DFT results

Task: estimate the SevenNet-0 (machine-learned potential) result for CaCoPd₂Ga₄ (R-3m, No. 166).
Answer: C44 12.81 GPa, Voigt-Reuss-Hill Poisson ratio ν_VRH 0.408, polycrystalline longitudinal elastic wave velocity v_l 3.765 km/s, v_t (polycrystal) 1.482 km/s and θ_D from elastic constants 194.1 K

Q: What does r2SCAN give for AgAlSiO4 (I-4)?
A: The calculated minimum direct energy gap is 3.117 eV.

When Ta2C (P-3m1) is measured, the volume is 13.77 Å³/atom (293 K, diffraction).
Task: estimate the MACE-MPA-0 (machine-learned potential) result for Ta2C (I4/mcm).
Answer: average volume per atom 13.0 Å3/atom

Task: estimate the PBEsol result for CoPt3 (Pmmn).
Answer: ΔE_f 0.00 eV per atom

Q: What does r2SCAN give for Pb₇STe₆ (C2/m, No. 12) (biaxially strained by +0.5% in the (001) plane)?
A: The average electron effective mass is 0.21 m_e.

Task: estimate the PBEsol result for Sr2CaMgCu4Sb4 (C2/m) (+0.5% biaxial strain in the (001) plane).
Answer: average volume per atom 23.0 Å3/atom

Q: What does OFR2 give for HfZrGe₂As₂ (P4mm, No. 99)?
A: The average volume per atom is 18.4 Å3/atom.

Task: estimate the LDA result for Na₂BrI (Imma, No. 74).
Answer: average volume per atom 27.6 Å3/atom

Task: estimate the r2SCAN result for Ta₈Co (I4/mmm, No. 139) (-3% biaxial strain in (001), no Poisson relaxation).
Answer: average nearest-neighbour interatomic distance 2.720 Å, shortest Co–neighbor distance in the first coordination shell 2.701 Å and distance from cobalt to the furthest atom in its first coordination sphere 2.701 Å

Task: estimate the GLLB-SC result for Ruddlesden–Popper Li₂SrNb₂O₇ (I4/mmm, No. 139).
Answer: calculated minimum direct energy gap 4.220 eV

Task: estimate the r2SCAN result for A15-type V₃Ge ([110]–[001] shear strain: +1.8%).
Answer: electronic DOS in a window of about ±0.2 eV centered on the Fermi energy 1.401 states/eV per atom, strain energy 0.523 meV/atom and σ_shear 0.839 GPa

Q: What does r2SCAN give for PbGe₃ (P-4m2, No. 115) (biaxially strained by +0.5% in the (110) plane)?
A: The average volume per atom is 27.2 Å3/atom.

Task: estimate the PBEsol result for Nb₃Ru₄Cu (I4/mmm, No. 139).
Answer: compression modulus 252 GPa

Q: What does r2SCAN give for alpha-Ta₃Ge?
A: The average volume per atom is 17.3 Å3/atom.

Task: estimate the PBEsol result for NaCaIrH₆ (P4/nmm, No. 129) (biaxially strained by -0.8% in the (001) plane).
Answer: average electron effective mass 0.52 m_e

Task: estimate the MEAM (force field) result for Ni5Cu (P-6m2) (+1.5% biaxial strain in the (0001) plane).
Answer: average volume per atom 11.3 Å3/atom